DFT results

* infinite-layer SrCuO2 (P4/mmm), -0.8% biaxial strain in the (001) plane: LDA (remark: without LO-TO splitting) top zone-centre optical mode 577 cm-1 [experiment: unstrained SrCuO2 (Cmcm): highest zone-centre phonon 580 cm⁻¹ (single crystal, polarized far-infrared reflectivity fit)]
* GaAl$_{2}$AsBi$_{2}$ (P3m1): PBEsol (remark: without LO-TO splitting) top zone-centre optical mode 342 cm-1
* Cd$_{5}$Hg$_{2}$S$_{6}$Se (Imm2), +2% uniaxial strain along [100], other dimensions held: HSE06 (remark: without LO-TO splitting) top zone-centre optical mode 282 cm-1
* Sn3Ge5 (P-4m2): r2SCAN (remark: without LO-TO splitting) top zone-centre optical mode 258 cm-1
* CsY$_{2}$TlS$_{4}$ (P-6m2): HSE06 (remark: without LO-TO splitting) top zone-centre optical mode 311 cm-1
* La2PdCu (P4/mmm): MACE-MPA-0 (machine-learned potential) (remark: without LO-TO splitting) top zone-centre optical mode 90 cm-1
* LuAl2N3 (Imm2): PET-OMat-S+D3(BJ) (machine-learned potential) (remark: without LO-TO splitting) top zone-centre optical mode 704 cm-1
* TaCo$_{2}$ (Cmmm): r2SCAN (remark: without LO-TO splitting) top zone-centre optical mode 288 cm-1
* Cs$_{2}$SrZnBr$_{6}$ (Fm-3m): r2SCAN (remark: without LO-TO splitting) top zone-centre optical mode 179 cm-1
* CaMnF$_{6}$ (R-3), -4.5% uniaxial strain along [0001], other dimensions held: HISS (remark: without LO-TO splitting) top zone-centre optical mode 678 cm-1
* Co2Zn2Ge (P-3m1): HSE06 (remark: without LO-TO splitting) top zone-centre optical mode 289 cm-1
* ordered InAs$_{0.8}$Sb$_{0.2}$ (R3m): LDA (remark: without LO-TO splitting) top zone-centre optical mode 224 cm-1
* CsAu$_{2}$F$_{3}$ (Immm), on the lattice of CsAg2F3: HSE06 (remark: without LO-TO splitting) top zone-centre optical mode 286 cm-1
* CMo$_{2}$ (P-3m1), +0.75% biaxial strain in the (10-10) plane: PET-OMAD-S (machine-learned potential) (remark: without LO-TO splitting) top zone-centre optical mode 638 cm-1
* Rb$_{2}$InScS$_{4}$ (P2/m): PBEsol (remark: without LO-TO splitting) top zone-centre optical mode 300 cm-1
* chalcopyrite copper indium telluride, +3.6% shear strain between [110] and [001]: CHGNet 0.3.0 (machine-learned potential) (remark: without LO-TO splitting) top zone-centre optical mode 142 cm-1